Calculations on PbSiPAs (R3m) with rev-vdW-DF2 yield a lattice parameter a of 3.435 Å, a c of 27.57 Å, a mass density of 6.034 g/cm^3, a mean nearest-neighbour (NN) spacing of 2.445 Å, a shortest center-to-vertex distance in the P coordination polyhedron of 2.260 Å and a distance from P to its farthest first-shell neighbor of 2.260 Å.
Calculations on Ni2AgCu3 (Pm) with DFT-PBEsol yield a lattice parameter a of 4.415 Å, a cell parameter along the b axis of 2.592 Å, a c of 6.270 Å, a mass density of 9.628 g/cm^3, a mean nearest-neighbour (NN) spacing of 2.491 Å and an angle β between the conventional lattice vectors a and c of 91.02 °.
Calculations on ordered Zr0.5Ti0.5O2 (P2/c) with DFT-PBEsol yield a lattice parameter a of 5.475 Å, a cell parameter along the b axis of 5.493 Å, a c of 5.754 Å, a mass density of 4.409 g/cm^3, a mean nearest-neighbour (NN) spacing of 1.946 Å and an angle β between the conventional lattice vectors a and c of 117.9 °. When Zr0.5Ti0.5O2 (orthorhombic, Pbcn) is measured, the density is 5.15 g/cm³ (theoretical density from unit cell).
Calculations on TiTaC2 (R-3m) with DFT-PBEsol yield a lattice parameter a of 3.097 Å, a c of 15.12 Å, a mass density of 10.03 g/cm^3 and a mean nearest-neighbour (NN) spacing of 2.181 Å.
Calculations on Ba2TiHfO6 (P4/mmm) (at 4 GPa) with DFT-PBEsol yield a lattice parameter a of 4.056 Å, a c of 8.047 Å, a mass density of 7.489 g/cm^3, a mean nearest-neighbour (NN) spacing of 2.156 Å and an average nearest-neighbor distance at the 6-coordinate Hf site of 2.048 Å.
With DFT (LDA), we obtain for PdNiGe2 (P2_1/m) ((001) in-plane biaxial strain of -3%) a lattice parameter a of 5.342 Å, a cell parameter along the b axis of 3.363 Å, a c of 6.178 Å, a mass density of 9.288 g/cm^3, a mean nearest-neighbour (NN) spacing of 2.355 Å and a shortest center-to-vertex distance in the Ni coordination polyhedron of 2.299 Å.
With DFT-PBE, we obtain for Tm12Mn5Sb (Immm) a lattice parameter a of 9.331 Å, a cell parameter along the b axis of 9.486 Å and a c of 9.755 Å.
Calculations on SnCdO2 (P4mm) (pressure: 3 GPa) with rev-vdW-DF2 yield a lattice parameter a of 3.918 Å, a c of 13.77 Å, a mass density of 6.205 g/cm^3, a mean nearest-neighbour (NN) spacing of 2.201 Å, a shortest center-to-vertex distance in the Cd coordination polyhedron of 2.157 Å and a distance from Cd to its farthest first-shell neighbor of 2.257 Å.
Calculations on Ni2AuIn3 (Cccm) (pressure: 2.5 GPa) with DFT-PBEsol yield a lattice parameter a of 5.252 Å, a cell parameter along the b axis of 9.368 Å, a c of 8.864 Å, a mass density of 10.03 g/cm^3, a mean nearest-neighbour (NN) spacing of 2.636 Å and a shortest center-to-vertex distance in the Au coordination polyhedron of 2.626 Å.
Calculations on Mo2CoNiSi8 (P2/m) (at 8 GPa) with DFT-PBE yield a lattice parameter a of 6.290 Å, a cell parameter along the b axis of 3.616 Å, a c of 7.582 Å, a mass density of 5.355 g/cm^3, a mean nearest-neighbour (NN) spacing of 2.302 Å and a shortest center-to-vertex distance in the Mo coordination polyhedron of 2.505 Å.
With DFT-PBE, we obtain for TiMo (Cmmm) a lattice parameter a of 3.174 Å, a cell parameter along the b axis of 4.668 Å, a c of 4.304 Å, a mass density of 7.489 g/cm^3, a mean nearest-neighbour (NN) spacing of 2.674 Å and a shortest center-to-vertex distance in the Ti coordination polyhedron of 2.674 Å.
Calculations on TaWAs2 (Pmm2) with DFT-PBEsol yield a lattice parameter a of 3.348 Å, a cell parameter along the b axis of 3.397 Å, a c of 5.799 Å, a mass density of 12.96 g/cm^3, a mean nearest-neighbour (NN) spacing of 2.568 Å and a shortest center-to-vertex distance in the Ta coordination polyhedron of 2.583 Å.
With DFT-PBEsol, we obtain for Li5Cl4Br (Immm) (at 10 GPa) a lattice parameter a of 3.405 Å, a cell parameter along the b axis of 4.820 Å, a c of 17.01 Å, a mass density of 3.050 g/cm^3, a mean nearest-neighbour (NN) spacing of 2.372 Å and a shortest center-to-vertex distance in the Br coordination polyhedron of 2.410 Å.
Calculations on Tb2Ni3Zn4Ga5 (Cmcm) with DFT-PBE yield a lattice parameter a of 12.77 Å, a cell parameter along the b axis of 7.515 Å and a c of 9.308 Å.
Calculations on AlBN2 (Cm) ((100) in-plane biaxial strain of -0.8%) with DFT-PBEsol yield a lattice parameter a of 5.658 Å, a cell parameter along the b axis of 2.692 Å, a c of 4.791 Å, a mass density of 3.067 g/cm^3, a mean nearest-neighbour (NN) spacing of 1.582 Å and a shortest center-to-vertex distance in the B coordination polyhedron of 1.494 Å.
With DFT-PBE, we obtain for Ti2N2O (Cmc2_1) (-3% strain applied along the [100] axis) a lattice parameter a of 9.790 Å, a cell parameter along the b axis of 6.148 Å, a c of 5.520 Å, a mass density of 2.794 g/cm^3, a mean nearest-neighbour (NN) spacing of 1.851 Å and a shortest center-to-vertex distance in the N coordination polyhedron of 1.909 Å.
Calculations on ordered NbAs0.5P0.5 (Imm2) ((001) in-plane biaxial strain of -1.5%) with DFT (LDA) yield a lattice parameter a of 3.285 Å, a cell parameter along the b axis of 3.327 Å, a c of 11.56 Å, a mass density of 7.672 g/cm^3, a mean nearest-neighbour (NN) spacing of 2.511 Å and a shortest center-to-vertex distance in the P coordination polyhedron of 2.493 Å.
With DFT-PBE, we obtain for BeNd3CrS7 (P6_3) a lattice parameter a of 9.889 Å and a c of 6.072 Å.
Calculations on Ti2AlO4 (Fd-3m) with DFT-PBEsol yield a lattice parameter a of 8.269 Å, a mass density of 4.386 g/cm^3, a mean nearest-neighbour (NN) spacing of 1.855 Å, a shortest center-to-vertex distance in the Al coordination polyhedron of 1.764 Å and a distance from Al to its farthest first-shell neighbor of 1.764 Å.
Calculations on wurtzite indium monophosphide (P6_3mc) with DFT (LDA) yield a lattice parameter a of 4.108 Å, a c of 6.749 Å, a mass density of 4.909 g/cm^3 and a mean nearest-neighbour (NN) spacing of 2.519 Å. Experimentally, InP (P63mc) has a = 4.142, c = 6.801 Å (nanostructure, X-ray diffraction). Experimentally, InP (zincblende, F-43m) has a density of 4810 kg/m³ (298 K).
With DFT-PBE, we obtain for cubic perovskite potassium metaniobate (-1.6% strain applied along the [111] axis) a lattice parameter a of 4.009 Å, a mass density of 4.639 g/cm^3, a mean nearest-neighbour (NN) spacing of 2.167 Å, a shortest center-to-vertex distance in the O coordination polyhedron of 2.005 Å, a distance from O to its farthest first-shell neighbor of 2.005 Å and a mean ε_trans of 0.443 %. Experiment gives unstrained KNbO3 (cubic perovskite, Pm-3m) a = 4.007 Å and a density of 4.634 g/cm³ (calculated from crystal structure).
Calculations on PdNi3Ge4 (Pm) (pressure: 10 GPa) with DFT-PBEsol yield a lattice parameter a of 5.340 Å, a cell parameter along the b axis of 3.400 Å, a c of 5.743 Å, a mass density of 9.127 g/cm^3, a mean nearest-neighbour (NN) spacing of 2.329 Å and a shortest center-to-vertex distance in the Ni coordination polyhedron of 2.265 Å.
Calculations on Cs2BaSnI6 (P4/m) ((001) in-plane biaxial strain of +0.5%) with DFT-PBEsol yield a lattice parameter a of 8.764 Å, a c of 6.537 Å, a mass density of 4.244 g/cm^3, a mean nearest-neighbour (NN) spacing of 3.320 Å, a shortest center-to-vertex distance in the I coordination polyhedron of 3.119 Å and a distance from I to its farthest first-shell neighbor of 3.377 Å.
Calculations on MoTaTe4 (P-6m2) ((0001) in-plane biaxial strain of +2%) with rev-vdW-DF2 yield a lattice parameter a of 3.678 Å, a c of 13.71 Å, a mass density of 8.140 g/cm^3, a mean nearest-neighbour (NN) spacing of 2.781 Å, a shortest center-to-vertex distance in the Te coordination polyhedron of 2.759 Å and a distance from Te to its farthest first-shell neighbor of 2.803 Å.